Computed values

| formula | symmetry | case | functional | remark | result | measured |
|---|---|---|---|---|---|---|
| W6C5 | C2/m | - | r2SCAN | - | min. internuclear distance 2.128 Å | - |
| Cd3ZnTe2Se2 | Cmm2 | neutral Te-on-Zn antisite, 32-atom cell | PBE | doubtful | net spin magnetisation per cell 2 μ_B | - |
| half-Heusler lithium zinc phosphide | - | neutral vacancy on the P sublattice, 24-atom cell | PBEsol | - | average outward movement of the atoms coordinating the defect site -0.092 Å; maximum host-atom displacement 0.364 Å | - |
| stishovite (silica) | P4_2/mnm | - | r2SCAN | - | cell volume per atom 7.8 A^3/atom | volume = 7.76 Å³/atom (diffraction) |
| niobium phosphide | I4_1md | (1 1 0) facet, 4.7 Å film | PBE | - | mean nearest-neighbour (NN) spacing 2.498 Å; slab thickness d between the centres of the outermost atoms 3.801 Å; min. internuclear distance 2.461 Å | - |
| MnAu2Al | Fm-3m | (1 1 0) facet, 6.8 Å film | LDA (VWN) | - | net magnetization 1.04 μB/atom | - |
| zinc-blende ZnTe | - | (1 1 0) facet, 6.6 Å film | MACE-MPA-0 (machine-learned potential) | - | specific surface energy 0.21 J/m^2 | surface energy = 0.56 J/m² ((110) face, fracture energy, fracture experiments) |
| niobium pentoxide | Pmmn | (0 1 0) facet, 6.4 Å film | PBEsol | - | conduction band minimum below the vacuum level 4.02 eV | Nb2O5 (phase not stated): electron affinity = 4.25 eV (from conduction band minimum versus vacuum) |
| MoCrAl | I4mm | neutral vacancy on the Cr sublattice, 27-atom cell | r2SCAN | doubtful | DOS within ~0.4 eV of E_F 0.670 states/eV per atom | - |
| gallium selenide | - | substitutional Te impurity at the Se site in a sheet, 1 in 18 | PET-OMat-S (machine-learned potential) | - | ΔE_sub 0.51 eV | - |
| RuCo | P2/m | (0 0 1) facet, 12.7 Å film | MACE-MPA-0 (machine-learned potential) | - | specific surface energy 2.13 J/m^2 | - |
| NbWTe4 | Cm | sheet, 1 layer | rVV10 | - | energy of cleavage 0.50 J/m^2 | - |